Calculated properties

B19 PtTi; rev-vdW-DF2; energy of formation: -0.94 eV per atom
delta-AuSn; PET-OMATPES (a learned potential that was trained on r2SCAN), at its own relaxed structure and not DFT's; volume: 23.0 Å³ per atom [lab value: volume 22.35 Å³/atom (diffraction)]
PtAs2 in Pa-3; MS2; elastic constant C33: 339 GPa; elastic constant C44: 81.4 GPa; elastic constant C66: 81.4 GPa
rock-salt EuS in Fm3̄m; PET-OMATPES (a learned potential that was trained on r2SCAN), at its own relaxed structure and not DFT's; energy of formation: -2.48 eV per atom [lab value: formation enthalpy -451.9 kJ/mol, or -2.342 eV/atom (cubic, 298 K)]
inverse spinel Fe₃O₄; PET-OMat, harmonic, on a structure that the potential relaxed and DFT didn't (remark: without LO-TO splitting); top optical phonon: 913 cm⁻¹ [lab value: highest zone-centre phonon 664.9 cm⁻¹ (inverse spinel, A1g Raman mode, Raman spectroscopy)]
Fe₅O₁₂Y₃ garnet; BLYP; longitudinal speed of sound: 6.70 km/s; transverse speed of sound: 3.60 km/s; Debye temperature: 517 K [lab value: longitudinal speed of sound 7.193 km/s (garnet, 293 K, Hill average of single-crystal elastic constants, ultrasonic pulse), transverse speed of sound 3.886 km/s (garnet, 293 K, Hill average of single-crystal elastic constants, ultrasonic pulse), Debye temperature 562.4 K (garnet)]
Ba6SbB3S12 in P21/c; vdW-DF3-opt2; volume: 25.0 Å³ per atom [lab value: volume 25.59 Å³/atom (293 K, diffraction)]
BeTe in F4̄3m; BLYP; static permittivity: 8.6
Bi₁₂O₂₀Ti in I23; RPBE; energy of formation: -1.24 eV per atom
rutile-type F₂Ni; DFT-LDA; spin moment of Ni: 1.48 μB [lab value: ordered moment 2 μB (rutile, for Ni)]
F₄OW in P1̄; LAK; theoretical band gap: 4.97 eV
blythite (Mn₅O₁₂Si₃); r2SCAN+D4; energy of formation: -2.50 eV per atom
rock-salt FRb; DFT (PBE); TO phonon at Γ: 132 cm⁻¹ [lab value: zone-centre TO phonon 156 cm⁻¹ (infrared reflectivity oscillator fit)]
rock-salt CaO in Fm-3m; revPBE; TO phonon at Γ: 240 cm⁻¹ [lab value: zone-centre TO phonon 286 cm⁻¹ (cubic, infrared reflectance)]
AlB2-type B₂Tb; SCAN; volume: 12.1 Å³ per atom [lab value: volume 12.20 Å³/atom (diffraction)]
delafossite CrO₂Pd; BLYP; elastic constant C33: 423 GPa; elastic constant C44: 49.6 GPa; elastic constant C66: 61.6 GPa
orthorhombic CaO₃Sn; DFT (r2SCAN); volume: 12.4 Å³ per atom [lab value: volume 12.42 Å³/atom (diffraction)]
KV4O10 in Cmcm; r2SCANh; spin moment of V: 0.29 μB
pyrite-type MnTe₂ in Pa3̄; BLYP (remark: in its own antiferromagnetic order); net moment: 0.00 μB per atom
Br₃CsMn in P6₃/mmc; MS2; energy of formation: -1.41 eV per atom
CsCl-type CsI in Pm-3m; DFT (r2SCAN); longitudinal speed of sound: 2.24 km/s; transverse speed of sound: 1.30 km/s; Debye temperature: 117 K [lab value: longitudinal speed of sound 2.212 km/s (CsCl structure, polycrystal, derived from elastic constants and density, VRH average), transverse speed of sound 1.276 km/s (CsCl type, 286 K, Hill average of single-crystal elastic constants, ultrasonic pulse), Debye temperature 115 K (from elastic constants)]
KSbSe₂ in P1̄, structure from r2SCAN with the rVV10 vdW correction; G₀W₀@PBE; theoretical band gap: 2.29 eV
δ-CsI₃Sn; SCAN; energy of formation: -1.02 eV per atom
BiS₂Tl in R3̄m, structure from r2SCAN with the rVV10 vdW correction; HISS; theoretical band gap: 1.01 eV [lab value: band gap 0.4 eV]
KO₃V in Pbcm; hybrid DFT (HSE06) (remark: of the electrons alone, at long wavelengths); refractive index: 1.70; birefringence: 0.0845 [lab value: refractive index 1.72 (at 589 nm, least principal value), size of the birefringence 0.142]
TaV₂ Laves phase in Fd3̄m; r2SCANh; volume: 14.8 Å³ per atom [lab value: volume 15.29 Å³/atom (diffraction)]
CoNb2O6 in Pbcn; PBE0; lattice constant a: 14.143 Å; lattice constant b: 5.736 Å; lattice constant c: 5.032 Å [lab value: a = 14.134, b = 5.702, c = 5.038 Å (orthorhombic columbite, 2.5 K, Pbcn setting, diffraction, on the paper's own axes)]
TlAsS2 in P21/c; DFT (PBEsol); volume: 24.9 Å³ per atom [lab value: volume 25.61 Å³/atom (diffraction)]
L21 AlCu₂Mn; LAK; lattice constant a: 6.002 Å [lab value: a = 5.9 Å]
B11 AgZr in P4/nmm; BEEF-vdW; volume: 20.7 Å³ per atom [lab value: volume 19.85 Å³/atom (diffraction)]
Ba2GdInTe5 in Cmc21; rVV10; volume: 37.5 Å³ per atom [lab value: volume 35.32 Å³/atom (153 K, diffraction)]
orthorhombic CuGeO₃; B3LYP; volume: 14.2 Å³ per atom [lab value: volume 11.95 Å³/atom (diffraction)]